Computed values

* BST50 (P4/mmm, no. 123), +0.75% [001] uniaxial strain: DFT (PBE) average strain perpendicular to the loading direction -0.185 %
* AlBN₂ (Cm, no. 8): DFT (PBEsol) lowest optical-branch frequency at the BZ center (negative for an imaginary mode) 238.2 cm^-1, orientationally averaged electronic relative permittivity ε_r,∞ 4.984
* Si (Pm-3m): GFN1-xTB (tight binding) mean atomic volume 17.4 Å3/atom [expt.: Si (Fd-3m): volume 20.02 Å³/atom (diffraction)]
* beta-cristobalite silica (Fd3̄m, no. 227): GW (G0W0 from PBE) theoretical band-gap energy 8.46 eV [expt.: SiO2 (quartz, P3121): band gap 9.0 eV (approximate)]
* La2Ag3Pd3Al4 (Amm2): DFT (r2SCAN) mean atomic volume 19.3 Å3/atom
* Ti4Pt3NiGe4 (R3m), +3% biaxial strain in the (0001) plane: DFT (PBEsol) (remark: doubtful: the k-points may have missed a band edge, or a crossing of bands) electron effective mass 3.36 m_0
* HfTi₂V₂N₅ (R3m, no. 160): DFT (PBE) (remark: doubtful) DOS within ~0.2 eV of E_F 0.593 states/eV per atom
* Cu₂GaInO₄ (P3̄m1, no. 164): PBE+U theoretical band-gap energy 0.70 eV
* SnBrI, sheet: DFT (PBEsol) (remark: doubtful) ionization potential 5.98 eV
* Au₆CSi₂ (P6̄2m, no. 189): PET-OMat-S (machine-learned potential) formation energy 0.53 eV/atom
* TaRuS₄ (P2₁/c, no. 14), P = 15 GPa: rSCAN DOS within ~0.4 eV of E_F 0.428 states/eV per atom
* ordered Na₀.₂₅Rb₀.₇₅H (Pmmm, no. 47), Pmm2 site ordering: DFT (r2SCAN) energy difference ΔE with respect to the Pmmm ordered configuration 0.000 meV atom⁻¹
* cadmium diarsenide (I4₁22, no. 98), +3% (001) biaxial strain: CHGNet 0.3.0 (machine-learned potential) (remark: without LO-TO splitting) highest optical phonon frequency at Γ 194 cm^-1
* silver tetrafluoroaurate (I4/mcm, no. 140), +1% (001) biaxial strain: PBE0@PBE theoretical band-gap energy 3.84 eV
* In₆P₄SbAs (Cm, no. 8): DFT (PBEsol) crystallographic density D_x 5.130 g/cm³, nearest-neighbor distance averaged over all atoms 2.573 Å, unit-cell parameter a 7.370 Å, unit cell dimension b 12.77 Å, lattice parameter c 7.367 Å, lattice parameter β (conventional cell) 109.5 degrees
* nickel chloride, sheet: r²SCAN+rVV10 ionization potential 7.26 eV